Calculated properties

When LiRuSe3 (R-3) is calculated with r2SCAN meta-GGA, the DOS within ~0.2 eV of E_F is 0.756 states/eV per atom.

We ran r2SCAN meta-GGA on Sc3Li4 (I4/mmm) and found that its D_calc is 1.796 g/cc, its average nearest-neighbor distance ⟨d_NN⟩ is 2.957 Å, its a-axis lattice constant is 3.467 Å, its cell parameter along the c axis is 25.02 Å and its first-shell ⟨d⟩ at the Li site is 3.126 Å.

We ran DFT (PBEsol) on Ba₃SrO₄ (Amm2, No. 38) and found that its E_form is -2.59 eV per atom.

We ran TM on CeReIn5 (P4/mmm) and found that its DOS within ~0.2 eV of E_F is 0.856 states/eV per atom, its spin polarisation of the electronic states near the Fermi level is 39.31 % and its largest local spin magnetic moment μ_spin is 0.802 μB.

When LaPt₄AuGa₂ (R3̄m, No. 166) (same cell size and shape as LaPt₄CuGa₂) is calculated with vdW-DF2, the DOS within ~0.2 eV of E_F is 0.507 states/eV per atom.

When HfNiGa (P6̄2m, No. 189) is calculated with PET-OMat-S (machine-learned potential), the V/N is 15.4 Å3/atom.

When wurtzite-stannite Cu2HgGeS4 (Pmn21) (+0.75% biaxial strain in the (010) plane) is calculated with r2SCAN meta-GGA, the computed band gap is 0.32 eV. Experiment gives unstrained Cu2HgGeS4 (high-temperature orthorhombic, Pmn21) a band gap of 1.6 eV.

When Mn3Pt5 (P4/mmm) is calculated with DFT (PBEsol) (remark: not the ground state), the DOS within ~0.2 eV of E_F is 0.958 states/eV per atom, the spin polarisation of the electronic states near the Fermi level is 32.68 %, the Hill-averaged shear modulus G_H is 70.58 GPa, the Hill-averaged Young's modulus is 189.5 GPa, the elastic stiffness coefficient c11 is 327.8 GPa and the elastic stiffness coefficient c12 is 89.43 GPa.

When Ba₂Sr₂SiGeS₈ (Pm, No. 6) is calculated with PET-OMAD-S+D3(BJ) (machine-learned potential), the B_0 is 39 GPa.

We ran DFT (PBEsol) on Ga₂Sc₃N₅ (C2/m, No. 12) and found that its m_e* is 0.47 m_e.

We ran r2SCAN meta-GGA on Ta₇In (Cmmm, No. 65) (under 6 GPa) and found that its DOS within ~0.2 eV of E_F is 0.734 states/eV per atom.

When MnNi₅ (P6̄2m, No. 189) ((0001) biaxial strain, ε_∥ = -2.25%, ε_⊥ = 0) is calculated with HSE06 hybrid DFT (remark: doubtful), the strain energy E_s is 14.18 meV/atom and the mean in-plane stress (negative in compression) is -8.745 GPa.

When zinc titanium nitride (ZnTiN₂) (P3m1, No. 156) is calculated with r2SCAN meta-GGA, the m_e* is 1.73 m_e.

When HfZrMo4O16 (C2/m) is calculated with r2SCAN meta-GGA (remark: doubtful), the reciprocal of the direction-averaged inverse hole effective mass is 2.134 m_e.

We ran DFT (PBEsol) on Mn₂Co₃Sn (P3̄m1, No. 164) and found that its DOS within ~0.2 eV of E_F is 0.366 states/eV per atom, its spin polarisation of the electronic states near the Fermi level is 93.75 % and its largest local spin magnetic moment μ_spin is 2.958 μB.

When InGa3P4 (P3m1) is calculated with SOGGA (remark: doubtful: it includes the strain energy of another functional's geometry), the E_form is -0.28 eV per atom.

We ran PET-OMAD-S (machine-learned potential) on Mg3HgSSe3 (Pm) and found that its Hill-averaged shear modulus G_H is 12.46 GPa, its Hill-averaged Young's modulus is 34.43 GPa, its Poisson's ratio from the Hill-averaged bulk and shear moduli is 0.382, its longitudinal sound velocity v_l (polycrystalline) is 3.866 km s⁻¹, its v_t (polycrystal) is 1.691 km s⁻¹ and its θ_D from the mean sound velocity is 192.3 K.

When CdSnZnSe3 (P3m1) is calculated with rMS-RPBEl, the E_form is -0.33 eV per atom.

We ran PBEsol+DMFT on TiAlO₃ (Pnma, No. 62) and found that its largest paramagnetic-state d-shell local moment at long times is 0.972 μB and its maximum equal-time d-shell moment is 1.320 μB.

When m-lanthanum niobate is calculated with r2SCAN+D3(BJ)-ATM+SOC (remark: doubtful), the reciprocal of the direction-averaged inverse hole effective mass is 1.847 m_e.

We ran HISS on RbCl₂ (I4/mmm, No. 139) (+1.5% (110) biaxial strain) and found that its V/N is 39.8 Å3/atom.

We ran DFT (PBEsol) on HfNbF₆ (I4/mmm, No. 139) and found that its DOS within ~0.4 eV of E_F is 0.852 states/eV per atom.

When CsRbNaYCl6 (F-43m) is calculated with r2SCAN meta-GGA, the computed minimum direct band gap is 5.653 eV.

When neptunium trihydride (NpH₃) (P3̄m1, No. 164) is calculated with DFT (PBEsol), the E_form is -0.16 eV per atom.

We ran r2SCAN+D3(BJ) on NbWZr₂S₈ (P3m1, No. 156) and found that its E_form is -1.33 eV per atom.

We ran HSE06+D3 on S (P21/c) (-3.6% uniaxial strain along [001]) and found that its computed minimum direct band gap is 3.581 eV, its strain energy E_s is 0.977 meV/atom and its uniaxial normal stress (compression negative) is -0.263 GPa.

We ran SevenNet-l3i5 (machine-learned potential) on Sn₄C₂TeSe (P6̄m2, No. 187) (remark: doubtful: it relaxed to a cell whose proportions differ from the given one's by over 8%) and found that its E_form is 0.63 eV per atom.

When Sr₄CrFeO₆ (C2/m, No. 12) (+1.6% strain along the [001] axis, no transverse cell relaxation) is calculated with DFT-LDA, the magnetization M is 0.00 Bohr magnetons per atom.

When Zr2AuAl3 (R-3m) is calculated with r2SCAN meta-GGA, the computed band gap is 0.00 eV.

When FePd₃ (Pmmn, No. 59) (parallel spins) is calculated with SOGGA, the magnetization M is 1.06 Bohr magnetons per atom. When FePd3 (Pm-3m) is measured, the saturation moment per atom is 1.1 μB (magnetic induction).

When germanium monosulfide (GeS) (P2₁/m, No. 11) is calculated with M06-SX, the computed band gap is 1.20 eV. Experimentally, GeS (Pnma) has a band gap of 1.8 eV (300 K).

When PtNiSi (P4/nmm, No. 129) is calculated with rMS-RPBEl, the V/N is 12.6 Å3/atom.